## Bi₂Se in P3̄m1, under biaxial strain of -2.4% in the (101̄0) plane
PW91 results
remark: doubtful
electronic density of states near the Fermi level (within about 0.4 eV): 0.415 states/eV per atom

## tetragonal BaO₂
PBE+D3(BJ) results
average volume per atom: 16.8 Å³/atom
measured: volume 16.33 Å³/atom (diffraction)